formula, space group, case, method, formation energy per atom [eV atom⁻¹], experiment
MnGa2F6, "Pnma, no. 62", -, r2SCAN+U, -2.64, -
Ca3Zn, "Cmcm, no. 63", -, DFT-r2SCAN, -0.13, -
Mn2Fe21B6, Fm-3m, -, DFT-r2SCAN, -0.11, -
TlAgCdTe3, "Cm, no. 8", -, r2SCAN+rVV10, -0.24, -
SiTe, "R3m, no. 160", -, r2SCAN+rVV10, 0.23, -
K2PdAs2, Cmcm, -, DFT-r2SCAN, -0.63, -
Re3Co, P63/mmc, -, DFT-r2SCAN, -0.01, -
BaTa2O6, "P-31m, no. 162", -, DFT-HSE06, -3.12, -
ZrVCl6, "P-31m, no. 162", -, r2SCAN+D4, -1.99, -
LiSm2OsO6, "P21/c, no. 14", -, DFT-r2SCAN, -2.71, -
LiAuS, "Fddd, no. 70", -, DFT-r2SCAN, -0.83, -
Sc2SnSb, "R-3m, no. 166", -, optB86b-vdW, -0.73, -
ZrMoN, "P4/nmm, no. 129", -, DFT-r2SCAN, -1.27, -
YFe4Ge2, Pnnm, no spin, DFT-r2SCAN, 0.08, -
Pt4SeS3, P-4m2, -, DFT-r2SCAN, -0.49, -
GeO, "P212121, no. 19", -, DFT-r2SCAN, -1.17, "GeO (phase not stated): formation enthalpy = -62.6 kcal/mol (298.15 K, brown form)"
Ni5Zn3, Cmmm, -, DFT-r2SCAN, -0.16, -
Sr2CuCrO3S, "P4/nmm, no. 129", -, HSEsol, -2.27, -
Fe7Si2, "P-3m1, no. 164", -, DFT-r2SCAN, -0.20, -
Ni3Rh13, "Amm2, no. 38", -, DFT-r2SCAN, 0.03, -
KAgNi2F6, "P4/mmm, no. 123", -, r2SCAN+U, -2.26, -
InVF4, C2/c, -, r2SCAN+U, -2.76, -
BaS2, "C2/c, no. 15", -, r2SCAN+rVV10, -1.69, -
Ga4SnSb2Te, "I-42m, no. 121", -, DFT-HSE06, -0.23, -
Ca(OH)Cl, P63mc, -, r2SCAN+rVV10, -2.40, -
antiperovskite Co3CuN, -, -, DFT-r2SCAN, 0.05, -
Cs2Ca3I8, C2/m, -, r2SCAN+rVV10, -1.81, -
β-Si3N4, -, -, r2SCAN+rVV10, -1.34, "formation enthalpy = -1.226 eV/atom (powder, 298.15 K, fluorine combustion calorimetry)"
BaFeO3, P4/mbm, -, DFT-r2SCAN, -2.20, -
Mg2Al4Si5O18, Cccm, -, DFT-r2SCAN, -3.14, "formation enthalpy = -9113.2 kJ/mol (cordierite, 298 K)"
CaIrO3, Cmcm, -, DFT-r2SCAN, -1.91, -
V6GeSi, "Pm-3, no. 200", -, DFT-r2SCAN, -0.45, -